SCAN run on SrRuO3 (Imma) (remark: doubtful) finished: mean atomic volume = 12 Å³ per atom; vs observed: SrRuO3 (Pnma): volume = 12.08 Å³/atom (diffraction)
r2SCAN+SOC run on Ca2IrNi4Sb3 (C222) finished: N(E) within ~0.4 eV of E_F = 0.790 states/eV per atom
r2SCAN+D3(BJ)-ATM run on BaTiO3 (C2/c), (010) surface, t_film = 10.8 Å finished: ionization potential (IP) = 5.7 eV
MACE-MPA-0 (machine-learned potential) run on NbW4CN4 (P3m1) finished: bulk modulus K = 414 GPa
r²SCAN run on NbPdGa (I4mm), (110) surface, t_film = 6.1 Å finished: nearest-neighbor distance averaged over all atoms = 2.589 Å, film thickness measured between the outermost atomic centers = 4.603 Å, minimum distance between any two atoms = 2.469 Å
GGA-PBEsol run on YCuSi (P63/mmc), (11-20) surface, t_film = 10.2 Å finished: electron work function = 4.0 eV
r²SCAN run on Ba2Sr3In5Sn (P-6m2), neutral Sn-on-In antisite (10-fold site), 33-atom cell, from the pure elements finished: E_f = -0.2 eV
GGA-PBEsol run on Zn3SeTe2 (Cc), (010) surface, t_film = 12.6 Å finished: surface formation energy = 0.4 J/m²
PET-OMat-S (machine-learned potential) run on Y2Pt3CuGe4 (C222), Ir_Pt (4-fold site), 1 of 9 replaced finished: substitution energy E_sub = 0.5 eV
HSE run on Nb3C2 (R-3c) finished: N(E) within ~0.4 eV of E_F = 0.371 states/eV per atom
r²SCAN run on La4Au3Li (Pmm2) finished: N(E) within ~0.4 eV of E_F = 0.914 states/eV per atom
r²SCAN run on Fe5Co6Ga (Immm) (remark: doubtful: it includes the strain energy of another functional's geometry) finished: E_f = -0.2 eV atom⁻¹
DFT-LDA run on YbIn3, slab model of the (111) surface, roughly 8 angstroms thick (remark: doubtful) finished: N(E) within ~0.2 eV of E_F = 0.931 states/eV per atom
r2SCAN+rVV10 run on TiCoAgAl (P4mm) finished: N(E) within ~0.4 eV of E_F = 0.835 states/eV per atom
HSE run on ZrIr (Cmcm), (001) surface, 8.6 Å film (remark: doubtful: it includes the strain energy of another functional's geometry) finished: surface formation energy = 2.3 J/m²
PET-OMat-S (machine-learned potential) run on TaFe4Zn (F-43m), Zr substituting for Ta, 1 in 4 finished: substitution energy E_sub = -0.4 eV
GGA-PBEsol run on CaLaCuTe3 (P21/m) finished: theoretical bandgap = 0.3 eV
DD-RSH-CAM run on CuCdAlTe3 (Cm) finished: theoretical widest gap in the density of states around E_F = 1.776 eV, theoretical occupied-unoccupied gap = 1.776 eV
r²SCAN run on Ag2CdGeS4 (Pna21), Ga substituting for Cd, 1 in 4 finished: lattice parameter a = 13.61 Å, b = 8.075 Å, lattice constant c = 6.662 Å, average bond length at the dopant site (4 nearest neighbors) = 2.309 Å, ΔV/V (per-atom volumes) = -0.761 %
OFR2 run on Hf3Zr4TiN8 (R-3m), B_N (next to 3 Hf and 3 Zr), 1 of 16 replaced finished: N(E) within ~0.4 eV of E_F = 0.339 states/eV per atom
LAK run on Mg2ZrO4 (C2/m) finished: theoretical widest gap in the density of states around E_F = 4.546 eV, theoretical occupied-unoccupied gap = 4.546 eV
LAK run on W2AlInO8 (P-3m1) finished: theoretical bandgap = 3.7 eV
GGA-PBEsol run on CaZnAsH (R-3m), (11-20) surface, t_film = 10.2 Å finished: CBM depth below vacuum = 3.1 eV
GGA-PBEsol run on Y4GaTeSe2 (P2/m), V_Se (q = 0) (site 2 of 2), 32-atom supercell, elemental reference states finished: E_f = 4.3 eV